Computed values

- SrIn2O4 (strontium indium oxide) in P21/m: DFT-HSE06 volume 14.8 Å³/atom; vs measured: SrIn2O4 (Pnma): volume = 13.10 Å³/atom (diffraction)
- TaWS2Se2 in Cm, 2D slab, 3 layers: r²SCAN+SOC (remark: doubtful) work function 5.88 eV
- Cd2SeTe in Cm, neutral Te vacancy (site 2 of 2), 32-atom cell, from the pure elements: DFT-HSE06 (remark: doubtful: it includes the strain energy of another functional's geometry) formation energy 2.62 eV
- MgYSn2 in I-42m, neutral Mg-on-Y antisite (12-fold site), 32-atom cell, from the pure elements: DFT-r2SCAN formation energy 2.42 eV
- RuCoNiAl, (100) slab, about 7 Å thick, with Ir for the outermost Al: HSE12s theoretical band gap 0.00 eV
- Ru2CoAl3 in Fmmm, substitutional Ga on the Al site (next to 2 Co and 6 Ru), 1 in 12: PET-MAD-S 1.6 (machine-learned potential) substitution energy 0.75 eV
- Sr3PbO4 in Pm-3m: DFT-PBEsol formation energy -2.38 eV/atom
- Ti2PdGe2 in P4/mbm: WC density of states within about 0.4 eV of the Fermi level 0.698 states/eV per atom
- Tl2SnF2Cl4 in C2/m, substitutional Hg on the Tl site, 1 in 8: r²SCAN+rVV10 lattice constant a 8.908 Å, lattice constant b 9.878 Å, lattice constant c 6.605 Å, mean distance from the doped site to its 2 nearest neighbours 3.154 Å, change in volume per atom -1.276 %
- Hf4ZrS8Te2 in C2/m, 2D slab, 1 layer: PET-MAD-S 1.6 (machine-learned potential) (remark: doubtful: it includes the strain energy of another functional's geometry) formation energy -1.65 eV/atom
- CuIn2Se3Cl in Cm, (010) surface, 6.1 Å film: SevenNet-l3i5 (machine-learned potential) surface energy 0.37 J/m2
- SrCaSn in F-43m, (110) surface, 13.6 Å film: DFT-HSE06 theoretical band gap 0.68 eV